Task: estimate the r2SCAN meta-GGA result for a neutral C vacancy in Ba4CaCu2O6(CO3) [Amm2] (C-rich).
Answer: E_f 6.26 eV

Q: What does HSE06 hybrid DFT give for Tl2RhBr6 [Fm-3m]?
A: The maximum absolute site-projected moment within Rh spheres is 0.69 μ_B.

Q: What does r2SCAN + spin-orbit coupling give for Mg4MnSe5 [C2/m]?
A: The orbital moment per Mn atom for M ∥ [1 0.05 −0.99] is 0.012 μ_B and the orbital moment per Mn atom for M ∥ [0.66 −0.11 1] is 0.012 μ_B.

Q: What does r2SCAN meta-GGA give for LuAsSe [Pnma]?
A: The ΔHf is -1.53 eV/atom.

Task: estimate the r2SCAN+rVV10 result for RbHg2AuCl8 [P-1].
Answer: electric field gradient Vzz at Hg -53.9 ×10²¹ V/m² and EFG asymmetry parameter η at the Hg site 0.12

Task: estimate the HSE06 + spin-orbit coupling result for Ba2LaSnS5 [Cmc2_1].
Answer: 300 K thermoelectric power (TEP) without doping 2 μV/K

Q: What does r2SCAN meta-GGA give for V3Sb2 [C2/m]?
A: The magnon stiffness is 730 meV Å² and the exchange stiffness is 6.0 pJ/m.

Q: What does HSE06 + spin-orbit coupling give for In0.25Al0.75N/Al0.3125Ga0.6875N on GaN(0001) (remark: the electron barrier from the first layer into the second missed its lab check)?
A: The CBO (second layer − the first layer) is 0.319 eV.

Task: estimate the r2SCAN meta-GGA result for La4Pt3Au [Pmm2].
Answer: electric field gradient Vzz at Au 18.8 ×10²¹ V/m², EFG asymmetry parameter η at the Au site 0.01, unsigned quadrupole coupling constant (QCC) of Au 249 MHz and highest Au NQR frequency 125 MHz

Q: What does r2SCAN meta-GGA give for Y3Mg3PtGa2 [P-62m]?
A: The electric field gradient Vzz at Pt is 3.50 ×10²¹ V/m² and the EFG asymmetry parameter η at the Pt site is 0.00.

Task: estimate the r2SCAN meta-GGA result for the 193Ir Mössbauer spectrum of V3IrN [Cmcm].
Answer: Ir Mössbauer ΔEQ 1.58 mm/s, electric field gradient Vzz at Ir 9.85 ×10²¹ V/m² and EFG asymmetry parameter η at the Ir site 0.50

Q: What does r2SCAN + spin-orbit coupling give for WNi6Rh [I4/mmm]?
A: The W orbital moment for magnetization along the c axis is 0.021 μ_B, the orbital magnetic moment of tungsten with spins along [110] is 0.020 μ_B and the orbital magnetic moment of rhodium with spins along [110] is 0.004 μ_B.

Task: estimate the r2SCAN meta-GGA result for Sr2CoPdO5 [Cmc2_1].
Answer: ΘCW -105 K

Task: estimate the HSE06 hybrid DFT result for a random alloy of Cu2GeSe1.467S1.533 [Imm2].
Answer: energy of the lowest conduction band near the k-point (0, 1, 0.27) above the valence-band top 0.36 eV

Task: estimate the GW (G0W0@r2SCAN) result for AgCuS [Cmcm].
Answer: computed minimum direct band gap 0.90 eV, quasiparticle weight at the valence band maximum 0.71, quasiparticle residue at the bottom of the conduction band 0.75, computed energy gap including spin-orbit interaction 0.89 eV and computed direct band gap with SOC 0.91 eV
In the lab, AgCuS (room-temperature orthorhombic (beta), Cmc21) shows a band gap of 0.9 eV (optical diffuse reflectance).

Q: What does r2SCAN+rVV10 give for Ba4PdP [P2/m]?
A: The density of states at the Fermi level is 0.45 per eV per atom.

Q: What does r2SCAN meta-GGA give for MnAuAsO [P4/nmm]?
A: The electric field gradient Vzz at Au is 3.93 ×10²¹ V/m² and the EFG asymmetry parameter η at the Au site is 0.00.

Q: What does r2SCAN+rVV10 give for K2HgSe2 [C2/m]?
A: The unsigned quadrupole coupling constant (QCC) of Hg is 681 MHz and the highest Hg NQR frequency is 340 MHz.

Task: estimate the HSE06 hybrid DFT result for KSmTe2 [R-3m].
Answer: intrinsic a-axis thermopower at 900 K -47 μV/K

Q: What does HSE06 hybrid DFT give for a vacant nitrogen site in amorphous silicon-nitrogen (42.9 at.% Si and 57.1 at.% N) (mean over sites, Fermi level at the valence band's top, against N2 molecules) (remark: this method failed its lab check in oxides; a learned potential made the glass; a lower structure may be missing; the carrier often lies away from the defect)?
A: The formation energy for q = +2 is 0.52 eV.

Task: estimate the r2SCAN meta-GGA result for CoIr3 [Pm-3m].
Answer: unsigned quadrupole coupling constant (QCC) of Ir 180 MHz and highest Ir NQR frequency 90.0 MHz

Q: What does r2SCAN meta-GGA give for Al and Ca on each other's sites in brownmillerite-type Ca2Al2O5 (charge: 0)?
A: The swap energy ΔE_swap for two nearby atoms is 3.37 eV.

Task: estimate the r2SCAN meta-GGA result for Ba2YBiO6 [R-3] (at 300 K).
Answer: frequency below which phonons contribute 50% of κL 110 1/cm and frequency below which phonons contribute 90% of κL 300 1/cm

Q: What does r2SCAN+rVV10 give for Pnma SrRuO3(010) deposited on P6_3mc MoN(10-10) (remark: the work of separation and contact potential missed their lab checks)?
A: The Φ(film) − Φ(substrate) is 0.14 eV.